First-principles data

crystal, space group, system, measured, theory, calculated band gap [eV]
Zn2Hg3SeTe4, No. 160, -, -, optB88-vdW, 0.00
Ti2Pt2PbSi, P-4m2, -, -, DFT (LDA), 0.78
Mn3VGe2C2, No. 156, -, -, PBEsol+DMFT, 0.00
Ga2InSb3, No. 119, -, -, GW (G0W0 from HSE06), 0.72
HfMoGe, Pnma, -0.5% biaxial strain in the (010) plane, -, DFT (PBEsol), 0.00
NbW2Au3, P4/mmm, on the lattice of NbW2Ir3, -, WC, 0.00
PbSrBa2Se4, No. 10, under biaxial strain of +2.25% in the (001) plane, -, hybrid DFT (HSE06), 2.83
NiTiSi4, No. 123, under biaxial strain of +0.8% in the (100) plane, -, DFT (r2SCAN), 0.00
YIn3Sb2S6, No. 8, -, -, hybrid DFT (HSE06), 1.61
ordered MgS0.25Te0.75, No. 8, under biaxial strain of +1% in the (001) plane, -, hybrid DFT (HSE06), 2.73
HSbS2, No. 12, under biaxial strain of +2.4% in the (010) plane, -, mBJ, 1.85
Zn3RbCs2H9, No. 166, -, -, HSEsol, 0.59
ordered Sr0.5Ca0.5Br2, No. 65, lattice fixed to that of SrCaCl4, -, hybrid DFT (HSE06), 5.74
Nb5Fe, P4/mmm, -0.8% biaxial strain in the (001) plane, -, HISS, 0.00
Mo3S2Se3Te, Cm, -, -, mTASK, 1.15
ordered MgSe0.4Te0.6, No. 119, -1.6% uniaxial deformation along [001], -, HSEsol, 2.97
ordered Ba0.8Sr0.2Te, No. 166, +1.2% uniaxial deformation along [0001], -, B3PW91, 2.78
Ba4SiGeS4Se4, No. 6, -, -, hybrid DFT (HSE06), 3.17
Ga2ZnGeN4, No. 6, lattice fixed to that of ZnAl2GeN4, "unstrained Ga2ZnGeN4 (alloy, P63mc): band gap 3.02 eV", LC-ωPBE, 8.02
Ru6TaW, No. 187, -, -, HSEsol, 0.00
Se2Cl, No. 12, -, -, M06-SX, 1.97
GaAl2B2P5, No. 8, +3% uniaxial deformation along [010], -, DFT (r2SCAN), 1.00
Ba3Sr3As4P2, P-62m, -, -, mTASK, 1.48
NiZrF6, Fm-3m, +1.5% biaxial strain in the (001) plane, -, DFT (PBEsol), 1.33
Au3Li3H4F2, No. 8, -, -, HISS, 1.98
Cu2InGaSe2S2, Fmm2, -1.5% uniaxial strain along [010], "Cu2InGaSe2S2 (alloy, I-42d): band gap 1.56 eV (nanostructure, 295 K, optical absorption)", hybrid DFT (HSE06), 1.15
BiZrHf, No. 139, -, -, r2SCAN+SOC, 0.00
Ir3Cu, No. 65, -, -, r2SCAN+SOC, 0.00
Ca2Pt3Au, R-3m, -, -, v2-sregTM, 0.00
CoFeSrSi2, No. 119, under biaxial strain of +2.25% in the (001) plane, -, HISS, 0.00
Ti4Fe, I4/m, -, -, HSEsol, 0.00
In2NaClBr2, No. 139, -, -, DFT (r2SCAN), 2.03